Relaxed structures from a DFT study of interstitial Ag in GeO2 (P3121)

They can include metastable forms and reference structures, such as a clean host or a free molecule. Learned potentials proposed many of the starting structures, and made any amorphous part.

A periodic cell (AgGe24O48, charge +3), relaxed in r2SCAN with forces of up to 0.12 eV/Å left:
73
Lattice="-4.9875 -8.6387 0 -9.9751 0 0 0 0 -11.3487" pbc="T T T"
Ge -8.565 -6.216 -11.308
Ge -3.497 -6.051 -11.32
Ge -6.017 -1.976 -11.318
Ge -1.256 -2.159 -11.239
O -1.65 -0.484 -10.853
O -6.789 -0.444 -10.904
O -9.261 -4.67 -10.834
O -4.142 -4.586 -10.703
O -13.873 -7.584 -10.387
O -8.692 -7.321 -9.952
O -6.302 -2.998 -9.919
O -11.359 -3.134 -9.819
Ge -7.752 -0.11 -9.46
Ge -2.696 -0.03 -9.452
Ge -10.231 -4.422 -9.369
Ge -5.269 -4.29 -9.332
O -11.275 -5.777 -8.968
O -6.227 -5.717 -9.006
O -8.858 -1.375 -8.972
O -3.753 -1.36 -9
O -6.667 -8.32 -8.06
O -11.83 -8.292 -8.046
O -9.214 -4.009 -8.003
O -4.276 -3.917 -7.94
Ge -6.096 -6.733 -7.557
Ge -11.108 -6.768 -7.509
Ge -8.622 -2.415 -7.537
Ge -3.614 -2.335 -7.524
O -4.402 -6.908 -7.102
O -6.923 -2.583 -7.108
O -9.437 -7.049 -7.047
O -1.946 -2.597 -7.032
O -6.932 -6.014 -6.187
O -4.458 -1.572 -6.167
O -11.907 -6.044 -6.114
O -9.391 -1.722 -6.107
Ge -8.598 -6.278 -5.691
Ge -3.63 -6.206 -5.679
Ge -6.129 -1.861 -5.711
Ge -1.112 -1.886 -5.658
O -9.264 -4.699 -5.276
O -4.216 -4.61 -5.211
O -6.856 -0.338 -5.173
O -1.673 -0.296 -5.151
O -6.299 -2.856 -4.257
O -8.738 -7.258 -4.216
O -13.838 -7.238 -4.237
O -11.231 -2.907 -4.214
Ge -10.262 -4.327 -3.887
Ge -5.248 -4.204 -3.852
Ge -7.681 -8.588 -3.761
Ge -12.737 -8.508 -3.752
O -6.363 -5.5 -3.401
O -11.289 -5.622 -3.297
O -3.707 -1.295 -3.262
O -8.885 -1.025 -2.814
O -9.134 -4.029 -2.518
O -6.633 -8.142 -2.358
O -4.292 -3.946 -2.379
O -11.75 -8.183 -2.323
Ge -6.233 -6.467 -1.976
Ge -10.997 -6.646 -1.9
Ge -8.492 -2.568 -1.893
Ge -3.585 -2.404 -1.909
O -9.342 -6.91 -1.391
O -4.446 -6.701 -1.44
O -1.925 -2.751 -1.39
O -6.843 -2.696 -1.385
Ag -14.382 -8.632 -0.928
O -11.826 -5.929 -0.486
O -6.902 -5.877 -0.476
O -4.362 -1.709 -0.477
O -9.443 -1.925 -0.424

A periodic cell (AgGe24O48, charge +2, atomic moments summing to 0.9 μB), relaxed in r2SCAN:
73
Lattice="-4.9875 -8.6387 0 -9.9751 0 0 0 0 -11.3487" pbc="T T T"
O -4.226 -4.726 -10.851
O -1.7 -0.407 -10.865
O -9.128 -4.632 -10.819
O -6.888 -0.516 -10.821
Ag -10.694 -7.289 -10.499
O -13.869 -7.378 -9.977
O -8.597 -7.267 -9.994
O -11.307 -3.065 -9.979
O -6.328 -3.068 -9.943
Ge -5.25 -4.365 -9.442
Ge -10.172 -4.272 -9.423
Ge -7.952 -0.121 -9.417
Ge -2.667 -0.07 -9.444
O -11.123 -5.752 -9.006
O -6.294 -5.709 -8.999
O -3.835 -1.298 -8.988
O -8.943 -1.444 -8.9
O -11.78 -8.281 -8.151
O -4.236 -3.96 -8.062
O -6.715 -8.31 -8.021
O -9.264 -4.01 -7.954
Ge -3.646 -2.373 -7.578
Ge -11.159 -6.767 -7.481
Ge -6.145 -6.713 -7.547
Ge -8.649 -2.435 -7.448
O -4.469 -6.923 -7.058
O -6.948 -2.61 -7.075
O -1.958 -2.568 -7.114
O -9.495 -7.027 -7.01
O -7.005 -5.989 -6.193
O -11.992 -5.927 -6.202
O -4.454 -1.666 -6.18
O -9.461 -1.677 -6.09
Ge -8.656 -6.244 -5.651
Ge -3.683 -6.188 -5.66
Ge -6.122 -1.896 -5.681
Ge -1.192 -1.865 -5.686
O -6.788 -0.317 -5.259
O -9.296 -4.661 -5.219
O -4.276 -4.603 -5.201
O -1.833 -0.297 -5.208
O -13.778 -7.25 -4.253
O -11.352 -2.915 -4.275
O -6.343 -2.922 -4.261
O -8.852 -7.252 -4.205
Ge -12.748 -8.612 -3.823
Ge -7.827 -8.631 -3.791
Ge -5.293 -4.254 -3.799
Ge -10.28 -4.224 -3.825
O -6.299 -5.652 -3.409
O -11.35 -5.537 -3.295
O -8.806 -1.272 -3.273
O -3.865 -1.327 -3.289
O -11.642 -8.262 -2.47
O -6.813 -8.269 -2.384
O -9.264 -3.937 -2.41
O -4.318 -3.946 -2.357
Ge -11.066 -6.678 -2.021
Ge -6.063 -6.727 -2.047
Ge -8.607 -2.379 -1.917
Ge -3.656 -2.381 -1.888
O -4.407 -6.999 -1.506
O -6.942 -2.686 -1.438
O -1.983 -2.655 -1.413
O -9.464 -6.918 -1.256
O -6.769 -5.943 -0.601
O -11.97 -6.199 -0.495
O -9.416 -1.749 -0.477
O -4.486 -1.68 -0.477
Ge -3.743 -6.318 -0.036
Ge -8.391 -6.113 -0.046
Ge -6.141 -2.054 -0.012
Ge -11.097 -1.99 -0.031

A periodic cell (AgGe24O48, charge +2, atomic moments summing to 0.9 μB), relaxed in r2SCAN:
73
Lattice="-4.9875 -8.6387 0 -9.9751 0 0 0 0 -11.3487" pbc="T T T"
O -9.181 -4.699 -10.878
O -6.721 -0.387 -10.859
O -4.399 -4.82 -10.831
O -1.667 -0.316 -10.842
Ag -3.297 -2.979 -10.407
O -8.791 -7.344 -9.97
O -6.399 -3.043 -9.99
O -11.111 -2.943 -10.006
O -13.801 -7.361 -9.945
Ge -10.151 -4.363 -9.457
Ge -7.656 -8.559 -9.434
Ge -5.477 -4.423 -9.42
Ge -7.739 -0.025 -9.445
O -11.302 -5.605 -8.993
O -8.786 -1.362 -8.995
O -3.638 -1.385 -8.993
O -6.449 -5.747 -8.887
O -4.282 -3.922 -8.183
O -11.701 -8.264 -8.072
O -6.732 -8.318 -7.97
O -9.2 -3.974 -8.037
Ge -11.106 -6.68 -7.585
Ge -8.627 -2.381 -7.556
Ge -3.67 -2.413 -7.47
Ge -6.135 -6.745 -7.439
O -9.419 -6.884 -7.12
O -4.429 -6.891 -7.085
O -6.947 -2.59 -7.073
O -2.005 -2.689 -7.018
O -11.911 -5.976 -6.181
O -9.479 -1.666 -6.191
O -4.507 -1.597 -6.186
O -6.953 -6.003 -6.078
Ge -8.663 -6.188 -5.683
Ge -3.605 -6.196 -5.679
Ge -6.179 -1.864 -5.658
Ge -1.158 -1.916 -5.655
O -4.275 -4.617 -5.255
O -9.299 -4.617 -5.213
O -6.775 -0.28 -5.202
O -1.81 -0.336 -5.226
O -13.817 -7.226 -4.267
O -8.861 -7.244 -4.279
O -6.305 -2.934 -4.262
O -11.333 -2.93 -4.219
Ge -12.774 -8.563 -3.797
Ge -7.787 -8.553 -3.827
Ge -10.306 -4.304 -3.798
Ge -5.261 -4.284 -3.823
O -8.801 -1.313 -3.401
O -11.335 -5.637 -3.299
O -6.303 -5.593 -3.29
O -3.862 -1.235 -3.304
O -4.178 -3.938 -2.453
O -11.794 -8.251 -2.359
O -6.775 -8.249 -2.413
O -9.29 -3.944 -2.393
Ge -8.568 -2.391 -2.039
Ge -3.574 -2.359 -2.01
Ge -11.13 -6.687 -1.894
Ge -6.114 -6.692 -1.928
O -6.905 -2.658 -1.513
O -9.461 -6.965 -1.407
O -4.45 -7 -1.441
O -1.958 -2.58 -1.309
O -9.277 -1.624 -0.59
O -11.966 -5.978 -0.489
O -6.917 -6.047 -0.487
O -4.479 -1.869 -0.487
Ge -10.912 -1.808 -0.06
Ge -13.616 -6.362 -0.025
Ge -8.598 -6.282 -0.036
Ge -6.235 -1.977 -0.049

A periodic cell (AgGe24O48, charge +3), relaxed in HSE06 with forces of up to 0.10 eV/Å left:
73
Lattice="-4.9875 -8.6387 0 -9.9751 0 0 0 0 -11.3487" pbc="T T T"
Ge -1.265 -2.092 -11.279
O -9.085 -4.789 -10.771
O -6.988 -0.602 -10.803
O -4.099 -4.797 -10.737
O -1.528 -0.524 -10.61
Ge -8.747 -0.642 -10.384
O -14.04 -7.588 -10.312
O -8.682 -7.436 -10.063
O -11.286 -3.308 -10.061
Ag -11.377 -7.456 -9.957
O -6.216 -3.108 -10.013
Ge -10.1 -4.404 -9.429
Ge -5.194 -4.388 -9.415
Ge -2.677 -0.03 -9.358
O -6.244 -5.686 -8.963
O -9.131 -1.471 -8.965
O -3.709 -1.367 -8.982
O -11.068 -5.822 -8.865
O -11.405 -8.222 -8.201
O -6.781 -8.19 -7.956
O -9.271 -3.988 -7.98
O -4.253 -3.932 -8.039
Ge -3.639 -2.38 -7.552
Ge -6.123 -6.647 -7.503
Ge -8.705 -2.394 -7.52
Ge -10.986 -6.781 -7.258
O -7.02 -2.474 -7.165
O -4.456 -6.843 -7.054
O -1.995 -2.594 -7.04
O -9.339 -6.866 -6.846
O -4.52 -1.655 -6.242
O -11.959 -5.983 -6.107
O -6.902 -5.875 -6.145
O -9.498 -1.715 -6.148
Ge -6.167 -1.877 -5.758
Ge -3.671 -6.179 -5.655
Ge -1.185 -1.907 -5.661
Ge -8.492 -6.121 -5.502
O -6.794 -0.316 -5.275
O -1.78 -0.347 -5.186
O -4.214 -4.617 -5.139
O -9.229 -4.626 -5.017
O -6.321 -2.907 -4.358
O -13.764 -7.262 -4.298
O -11.315 -2.933 -4.253
O -8.672 -7.194 -4.15
Ge -7.697 -8.582 -3.779
Ge -12.7 -8.546 -3.846
Ge -5.278 -4.196 -3.829
Ge -10.294 -4.213 -3.706
O -6.333 -5.499 -3.346
O -3.78 -1.214 -3.283
O -8.754 -1.162 -3.2
O -11.312 -5.487 -3.079
O -11.622 -8.219 -2.502
O -6.66 -8.205 -2.422
O -4.364 -3.796 -2.386
O -9.368 -3.766 -2.274
Ge -6.085 -6.618 -2.051
Ge -10.991 -6.722 -1.922
Ge -8.549 -2.307 -1.946
Ge -3.656 -2.284 -1.943
O -4.382 -6.745 -1.649
O -6.965 -2.616 -1.364
O -2.008 -2.553 -1.396
O -9.381 -6.908 -1.338
O -6.805 -6.051 -0.552
O -4.461 -1.614 -0.517
O -11.912 -6.423 -0.355
O -9.453 -1.667 -0.383
Ge -3.739 -6.297 -0.129
Ge -8.425 -6.288 -0.014
Ge -6.038 -2.061 -0.007

A periodic cell (AgGe24O48, charge +2, net moment 1 μB), relaxed in HSE06 with forces of up to 0.10 eV/Å left:
73
Lattice="-4.9875 -8.6387 0 -9.9751 0 0 0 0 -11.3487" pbc="T T T"
Ge -11.095 -1.992 -11.341
O -4.169 -4.736 -10.821
O -9.153 -4.64 -10.837
O -6.961 -0.59 -10.809
O -1.616 -0.411 -10.796
Ag -10.256 -8.15 -10.404
O -13.847 -7.351 -9.97
O -8.476 -7.224 -9.999
O -11.27 -3.076 -9.986
O -6.316 -3.125 -10.011
Ge -10.196 -4.331 -9.459
Ge -5.196 -4.345 -9.467
Ge -7.476 -8.608 -9.385
Ge -7.967 -0.059 -9.391
O -11.079 -5.779 -9.044
O -3.734 -1.119 -8.956
O -6.195 -5.657 -8.935
O -8.939 -1.34 -8.833
O -11.628 -8.244 -8.309
O -4.236 -3.8 -8.132
O -6.596 -8.206 -7.979
O -9.273 -3.961 -8.039
Ge -11.086 -6.716 -7.558
Ge -3.652 -2.261 -7.595
Ge -6.064 -6.619 -7.488
Ge -8.692 -2.431 -7.466
O -7.009 -2.558 -7.087
O -2.009 -2.474 -7.089
O -9.467 -7.012 -7.015
O -4.42 -6.845 -7
O -11.933 -6.01 -6.234
O -7.001 -5.965 -6.189
O -4.528 -1.626 -6.243
O -9.505 -1.768 -6.093
Ge -8.634 -6.259 -5.667
Ge -6.157 -1.903 -5.713
Ge -3.582 -6.193 -5.618
Ge -1.204 -1.915 -5.646
O -9.322 -4.728 -5.214
O -6.812 -0.367 -5.228
O -4.167 -4.632 -5.147
O -1.781 -0.366 -5.122
O -11.361 -3.025 -4.311
O -6.272 -2.959 -4.337
O -13.687 -7.249 -4.245
O -8.744 -7.241 -4.231
Ge -12.705 -8.611 -3.792
Ge -10.302 -4.313 -3.84
Ge -5.219 -4.234 -3.813
Ge -7.741 -8.577 -3.747
O -6.182 -5.611 -3.366
O -8.788 -1.24 -3.27
O -11.272 -5.628 -3.226
O -3.807 -1.211 -3.216
O -9.32 -3.914 -2.457
O -11.637 -8.265 -2.443
O -6.75 -8.166 -2.371
O -4.334 -3.816 -2.369
Ge -6.016 -6.646 -1.992
Ge -8.692 -2.377 -1.971
Ge -11.084 -6.715 -1.902
Ge -3.696 -2.287 -1.864
O -7.052 -2.712 -1.479
O -4.402 -6.909 -1.419
O -2.072 -2.552 -1.325
O -9.49 -7.008 -1.15
O -6.839 -5.885 -0.626
O -9.46 -1.782 -0.524
O -4.645 -1.643 -0.503
O -11.899 -6.251 -0.415
Ge -8.433 -6.087 -0.068
Ge -6.263 -2.148 -0.074
Ge -13.594 -6.293 0.001

A periodic cell (AgGe24O48, charge +1), relaxed in HSE06:
73
Lattice="-4.9875 -8.6387 0 -9.9751 0 0 0 0 -11.3487" pbc="T T T"
O -9.165 -4.672 -10.813
O -4.148 -4.743 -10.827
O -7.03 -0.636 -10.806
O -1.657 -0.452 -10.829
Ag -10.497 -7.735 -10.405
O -13.814 -7.356 -9.995
O -8.403 -7.187 -10
O -11.274 -3.097 -9.981
O -6.26 -3.112 -9.978
Ge -5.161 -4.352 -9.46
Ge -7.55 -8.624 -9.437
Ge -10.2 -4.346 -9.437
Ge -7.959 -0.088 -9.395
O -11.158 -5.741 -8.983
O -3.736 -1.178 -8.952
O -6.167 -5.658 -8.938
O -8.968 -1.355 -8.838
O -11.824 -8.254 -8.121
O -4.195 -3.846 -8.11
O -6.617 -8.245 -8.034
O -9.266 -3.965 -8.025
Ge -3.63 -2.29 -7.594
Ge -11.159 -6.737 -7.528
Ge -6.088 -6.669 -7.526
Ge -8.688 -2.423 -7.475
O -7.008 -2.559 -7.07
O -1.99 -2.505 -7.068
O -9.521 -7.013 -7.023
O -4.456 -6.882 -6.985
O -11.965 -5.994 -6.194
O -7.027 -6.011 -6.225
O -4.508 -1.667 -6.23
O -9.487 -1.763 -6.086
Ge -8.657 -6.278 -5.691
Ge -6.145 -1.901 -5.706
Ge -3.619 -6.211 -5.616
Ge -1.186 -1.904 -5.646
O -9.294 -4.731 -5.215
O -4.208 -4.648 -5.158
O -6.762 -0.36 -5.191
O -1.777 -0.358 -5.131
O -8.773 -7.28 -4.268
O -11.327 -3 -4.301
O -6.281 -2.959 -4.328
O -13.698 -7.274 -4.244
Ge -12.677 -8.599 -3.768
Ge -7.749 -8.586 -3.753
Ge -10.268 -4.291 -3.843
Ge -5.239 -4.244 -3.813
O -6.197 -5.625 -3.373
O -11.268 -5.594 -3.265
O -8.734 -1.24 -3.235
O -3.782 -1.249 -3.231
O -9.269 -3.9 -2.473
O -11.608 -8.219 -2.435
O -6.748 -8.168 -2.387
O -4.318 -3.847 -2.39
Ge -6.026 -6.646 -1.983
Ge -11.028 -6.662 -1.93
Ge -8.636 -2.381 -1.933
Ge -3.683 -2.32 -1.865
O -4.401 -6.916 -1.433
O -7.008 -2.713 -1.423
O -9.383 -6.847 -1.335
O -2.054 -2.609 -1.348
O -6.81 -5.868 -0.621
O -11.892 -6.164 -0.477
O -9.473 -1.804 -0.522
O -4.594 -1.671 -0.508
Ge -8.411 -6.108 -0.063
Ge -13.578 -6.297 -0.022
Ge -6.213 -2.093 -0.021
Ge -11.106 -2.024 0.001

A periodic cell (AgGe24O48, net moment 1 μB), relaxed in HSE06:
73
Lattice="-4.9875 -8.6387 0 -9.9751 0 0 0 0 -11.3487" pbc="T T T"
Ge -11.108 -2.021 -11.344
O -9.163 -4.651 -10.819
O -4.148 -4.729 -10.833
O -7.051 -0.631 -10.829
O -1.657 -0.445 -10.83
Ag -10.502 -7.727 -10.403
O -13.836 -7.347 -9.99
O -8.397 -7.169 -9.981
O -11.287 -3.092 -9.976
O -6.268 -3.106 -9.978
Ge -5.164 -4.347 -9.464
Ge -7.553 -8.616 -9.433
Ge -10.208 -4.348 -9.44
Ge -7.964 -0.082 -9.399
O -11.181 -5.733 -8.975
O -6.17 -5.655 -8.936
O -3.733 -1.184 -8.949
O -8.977 -1.362 -8.845
O -11.835 -8.271 -8.099
O -4.2 -3.851 -8.103
O -6.613 -8.251 -8.022
O -9.269 -3.975 -8.02
Ge -3.627 -2.294 -7.592
Ge -11.159 -6.747 -7.528
Ge -6.08 -6.67 -7.527
Ge -8.687 -2.427 -7.483
O -7.006 -2.571 -7.071
O -1.985 -2.513 -7.062
O -9.511 -7.016 -7.025
O -4.445 -6.884 -6.986
O -11.951 -5.991 -6.18
O -7.013 -6.004 -6.219
O -4.503 -1.667 -6.222
O -9.478 -1.76 -6.085
Ge -8.649 -6.273 -5.695
Ge -6.146 -1.9 -5.71
Ge -3.609 -6.211 -5.615
Ge -1.178 -1.902 -5.645
O -9.287 -4.725 -5.215
O -4.21 -4.649 -5.16
O -6.768 -0.362 -5.19
O -1.773 -0.356 -5.129
O -8.771 -7.277 -4.269
O -11.326 -2.998 -4.299
O -6.286 -2.961 -4.33
O -13.71 -7.278 -4.244
Ge -12.686 -8.604 -3.764
Ge -10.273 -4.3 -3.844
Ge -5.245 -4.249 -3.814
Ge -7.749 -8.585 -3.75
O -6.204 -5.629 -3.372
O -11.278 -5.604 -3.277
O -3.784 -1.252 -3.236
O -8.75 -1.247 -3.239
O -9.273 -3.91 -2.473
O -11.611 -8.228 -2.434
O -6.739 -8.175 -2.388
O -4.312 -3.853 -2.397
Ge -6.021 -6.648 -1.976
Ge -11.02 -6.668 -1.929
Ge -8.638 -2.389 -1.932
Ge -3.68 -2.324 -1.866
O -4.39 -6.919 -1.439
O -9.362 -6.846 -1.359
O -7.003 -2.72 -1.437
O -2.044 -2.608 -1.357
O -6.799 -5.866 -0.612
O -11.888 -6.139 -0.483
O -9.473 -1.802 -0.522
O -4.589 -1.674 -0.509
Ge -8.414 -6.102 -0.061
Ge -13.574 -6.292 -0.019
Ge -6.217 -2.085 -0.027

A periodic cell (AgGe24O48, charge +4, net moment 1 μB), relaxed in HSE06 with forces of up to 0.11 eV/Å left:
73
Lattice="-4.9875 -8.6387 0 -9.9751 0 0 0 0 -11.3487" pbc="T T T"
Ge -8.644 -6.272 -11.254
Ge -6.035 -2.095 -11.279
Ge -11.074 -1.961 -11.286
O -4.524 -4.434 -10.929
O -9.254 -4.737 -10.787
O -1.751 -0.424 -10.813
O -6.56 -0.476 -10.652
O -13.26 -7.339 -10.229
O -8.827 -7.414 -9.976
O -11.295 -3.053 -9.949
O -6.364 -2.962 -9.818
Ge -10.271 -4.34 -9.419
Ge -5.351 -4.328 -9.37
Ge -2.778 -0.069 -9.446
Ge -7.627 -0.218 -9.234
O -11.204 -5.768 -8.995
O -3.82 -1.37 -8.968
O -6.315 -5.696 -8.94
O -8.786 -1.393 -8.872
O -6.804 -8.277 -8.059
O -4.242 -3.993 -8.09
O -9.328 -3.984 -7.999
O -11.75 -8.244 -7.915
Ge -3.649 -2.429 -7.593
Ge -6.178 -6.751 -7.539
Ge -11.12 -6.664 -7.496
Ge -8.678 -2.475 -7.448
O -4.51 -6.919 -7.084
O -1.999 -2.626 -7.083
O -7.03 -2.73 -6.974
O -9.519 -6.956 -6.875
O -12.008 -5.965 -6.195
O -4.488 -1.796 -6.203
O -9.519 -1.676 -6.154
O -6.978 -6.147 -6.087
Ge -3.666 -6.285 -5.697
Ge -6.114 -2.019 -5.667
Ge -1.214 -1.89 -5.732
Ge -8.636 -6.144 -5.645
O -6.759 -0.468 -5.23
O -1.918 -0.348 -5.245
O -4.232 -4.746 -5.095
O -9.076 -4.567 -5.129
O -13.763 -7.364 -4.33
O -11.269 -2.87 -4.279
O -6.181 -2.966 -4.182
O -8.903 -7.29 -4.048
Ge -7.757 -0.05 -3.878
Ge -5.288 -4.378 -3.796
Ge -10.152 -4.099 -3.818
Ge -2.759 -0.099 -3.781
O -11.048 -5.566 -3.474
O -6.343 -5.632 -3.262
O -3.828 -1.359 -3.253
O -8.74 -1.258 -3.151
Ge -10.327 -6.986 -2.868
O -11.541 -8.191 -2.656
O -6.801 -8.297 -2.402
O -9.214 -3.859 -2.381
O -4.19 -4.006 -2.267
Ge -6.201 -6.747 -1.931
Ge -8.58 -2.35 -1.805
Ge -3.569 -2.311 -1.829
O -4.535 -6.752 -1.402
O -6.925 -2.591 -1.316
O -1.956 -2.629 -1.336
O -9.843 -6.994 -1.137
Ge -3.828 -5.251 -0.904
O -12.075 -5.498 -0.752
O -7.113 -6.06 -0.63
O -4.455 -1.675 -0.494
O -9.426 -1.701 -0.426
Ag -11.687 -7.27 -0.137

A periodic cell (AgGe24O48, charge +4, net moment 1 μB), relaxed in DD-RSH-CAM with forces of up to 0.12 eV/Å left:
73
Lattice="-4.9875 -8.6387 0 -9.9751 0 0 0 0 -11.3487" pbc="T T T"
Ge -8.596 -6.31 -11.316
Ge -11.103 -2.005 -11.283
Ge -6.133 -2.085 -11.247
O -9.241 -4.824 -10.797
O -4.386 -4.511 -10.82
O -1.756 -0.501 -10.767
O -6.683 -0.536 -10.628
O -13.331 -7.379 -10.105
O -8.755 -7.436 -10.045
O -11.239 -3.147 -10.009
O -6.348 -3.037 -9.851
Ge -10.209 -4.387 -9.435
Ge -2.756 -0.06 -9.439
Ge -5.323 -4.328 -9.349
Ge -7.67 -0.197 -9.209
O -11.143 -5.782 -8.991
O -6.259 -5.671 -8.876
O -3.788 -1.326 -8.923
O -8.762 -1.404 -8.82
O -6.785 -8.227 -8.091
O -4.259 -3.926 -8.085
O -9.304 -3.977 -8.034
O -11.731 -8.232 -7.942
Ge -3.663 -2.393 -7.582
Ge -11.129 -6.673 -7.51
Ge -6.164 -6.744 -7.521
Ge -8.68 -2.49 -7.452
O -2.043 -2.612 -7.066
O -4.535 -6.9 -7.006
O -9.555 -6.935 -6.865
O -7.063 -2.727 -6.937
O -12.032 -5.977 -6.241
O -9.554 -1.758 -6.169
O -4.532 -1.791 -6.224
O -7.007 -6.203 -6.095
Ge -3.646 -6.277 -5.673
Ge -8.642 -6.171 -5.665
Ge -6.135 -2.002 -5.684
Ge -1.222 -1.943 -5.734
O -6.783 -0.49 -5.216
O -1.926 -0.432 -5.232
O -9.09 -4.636 -5.108
O -4.207 -4.772 -5.032
O -13.671 -7.339 -4.319
O -11.258 -2.937 -4.318
O -6.15 -2.947 -4.22
O -8.872 -7.311 -4.088
Ge -7.699 -0.019 -3.854
Ge -5.303 -4.349 -3.82
Ge -10.149 -4.132 -3.831
Ge -2.745 -0.092 -3.803
O -10.983 -5.589 -3.4
O -6.337 -5.581 -3.266
O -3.823 -1.278 -3.193
O -8.68 -1.177 -3.093
Ge -10.23 -7.012 -2.875
O -11.471 -8.164 -2.68
O -6.76 -8.246 -2.483
O -9.223 -3.793 -2.438
O -4.282 -3.922 -2.251
Ge -6.199 -6.722 -1.985
Ge -8.61 -2.322 -1.818
Ge -3.642 -2.241 -1.796
O -4.54 -6.652 -1.48
O -7.004 -2.599 -1.267
O -2.061 -2.577 -1.297
O -9.691 -6.981 -1.216
Ge -3.963 -5.151 -0.949
O -12.164 -5.366 -0.837
O -7.053 -6.095 -0.645
O -9.499 -1.738 -0.472
O -4.567 -1.707 -0.479
Ag -11.658 -7.292 -0.127

A periodic cell (AgGe24O48, charge +2, net moment 1 μB), relaxed in DD-RSH-CAM:
73
Lattice="-4.9875 -8.6387 0 -9.9751 0 0 0 0 -11.3487" pbc="T T T"
Ge -11.102 -1.989 -11.344
O -4.198 -4.784 -10.792
O -9.125 -4.676 -10.792
O -6.927 -0.636 -10.766
O -1.594 -0.442 -10.753
Ag -10.21 -8.231 -10.404
O -6.3 -3.159 -10.054
O -13.831 -7.393 -10.015
O -8.454 -7.277 -10.042
O -11.213 -3.075 -10.016
Ge -10.169 -4.308 -9.458
Ge -5.195 -4.337 -9.463
Ge -7.445 -8.596 -9.379
Ge -7.937 -0.05 -9.406
O -11.041 -5.723 -9.019
O -6.164 -5.62 -8.884
O -3.693 -1.079 -8.93
O -8.882 -1.295 -8.789
O -11.612 -8.173 -8.376
O -4.238 -3.733 -8.183
O -9.262 -3.896 -8.068
O -6.589 -8.15 -8.002
Ge -11.081 -6.693 -7.587
Ge -3.659 -2.234 -7.604
Ge -6.075 -6.597 -7.471
Ge -8.69 -2.404 -7.462
O -2.049 -2.453 -7.073
O -9.496 -6.986 -7.014
O -7.039 -2.532 -7.045
O -4.47 -6.825 -6.948
O -11.97 -6.054 -6.286
O -4.563 -1.633 -6.284
O -7.047 -5.988 -6.209
O -9.545 -1.803 -6.113
Ge -8.65 -6.283 -5.676
Ge -6.15 -1.918 -5.703
Ge -13.547 -6.21 -5.62
Ge -1.215 -1.955 -5.649
O -9.347 -4.793 -5.193
O -6.788 -0.417 -5.175
O -4.128 -4.674 -5.104
O -1.785 -0.442 -5.087
O -11.343 -3.081 -4.355
O -6.205 -2.994 -4.371
O -13.619 -7.26 -4.266
O -8.714 -7.287 -4.285
Ge -12.677 -8.608 -3.783
Ge -7.732 -8.59 -3.756
Ge -10.292 -4.331 -3.839
Ge -5.18 -4.244 -3.81
O -6.133 -5.593 -3.346
O -8.746 -1.211 -3.25
O -11.216 -5.618 -3.173
O -3.784 -1.184 -3.175
O -9.311 -3.86 -2.51
O -11.645 -8.227 -2.445
O -6.757 -8.127 -2.413
O -4.332 -3.771 -2.385
Ge -6.042 -6.634 -1.997
Ge -8.705 -2.356 -1.987
Ge -11.106 -6.707 -1.871
Ge -3.716 -2.267 -1.855
O -7.103 -2.689 -1.456
O -4.463 -6.885 -1.39
O -2.129 -2.516 -1.275
O -9.559 -6.987 -1.082
O -6.905 -5.912 -0.67
O -9.507 -1.79 -0.575
O -4.699 -1.66 -0.529
O -11.967 -6.257 -0.44
Ge -8.457 -6.108 -0.053
Ge -6.289 -2.169 -0.08
Ge -3.652 -6.305 0

A periodic cell (AgGe24O48, charge +1), relaxed in DD-RSH-CAM:
73
Lattice="-4.9875 -8.6387 0 -9.9751 0 0 0 0 -11.3487" pbc="T T T"
Ge -11.113 -2.038 -11.344
O -4.152 -4.798 -10.797
O -9.149 -4.718 -10.777
O -1.643 -0.499 -10.788
O -7.007 -0.68 -10.744
Ag -10.496 -7.735 -10.405
O -8.376 -7.228 -10.062
O -13.782 -7.393 -10.031
O -11.224 -3.121 -10.01
O -6.227 -3.146 -10.02
Ge -5.146 -4.353 -9.463
Ge -7.534 -8.617 -9.443
Ge -10.177 -4.348 -9.439
Ge -7.947 -0.091 -9.394
O -11.103 -5.727 -8.962
O -6.129 -5.632 -8.901
O -3.705 -1.142 -8.927
O -8.941 -1.321 -8.797
O -11.82 -8.205 -8.17
O -4.194 -3.786 -8.16
O -6.616 -8.194 -8.07
O -9.271 -3.917 -8.05
Ge -3.643 -2.262 -7.605
Ge -11.166 -6.726 -7.541
Ge -6.096 -6.653 -7.521
Ge -8.705 -2.408 -7.47
O -9.563 -6.997 -6.997
O -7.056 -2.538 -7.039
O -2.04 -2.48 -7.042
O -4.504 -6.866 -6.942
O -7.075 -6.039 -6.259
O -4.557 -1.679 -6.277
O -12.005 -6.022 -6.236
O -9.536 -1.793 -6.108
Ge -8.671 -6.298 -5.692
Ge -6.155 -1.918 -5.71
Ge -3.618 -6.229 -5.617
Ge -1.206 -1.931 -5.645
O -9.309 -4.785 -5.191
O -6.761 -0.412 -5.157
O -4.187 -4.692 -5.124
O -1.779 -0.418 -5.092
O -6.229 -2.987 -4.367
O -13.644 -7.288 -4.268
O -8.73 -7.308 -4.302
O -11.299 -3.039 -4.335
Ge -12.653 -8.597 -3.767
Ge -10.252 -4.3 -3.842
Ge -5.205 -4.241 -3.814
Ge -7.73 -8.586 -3.749
O -6.147 -5.596 -3.351
O -11.224 -5.573 -3.224
O -8.687 -1.212 -3.201
O -3.747 -1.212 -3.183
O -11.602 -8.174 -2.461
O -9.259 -3.851 -2.517
O -6.744 -8.116 -2.419
O -4.314 -3.792 -2.416
Ge -6.03 -6.622 -1.988
Ge -11.035 -6.651 -1.918
Ge -8.646 -2.366 -1.937
Ge -3.7 -2.295 -1.854
O -4.44 -6.888 -1.408
O -7.053 -2.687 -1.387
O -9.428 -6.824 -1.288
O -2.106 -2.58 -1.298
O -6.854 -5.875 -0.662
O -9.514 -1.825 -0.559
O -11.932 -6.205 -0.498
O -4.64 -1.68 -0.533
Ge -8.415 -6.12 -0.064
Ge -13.589 -6.318 -0.02
Ge -6.226 -2.103 -0.015
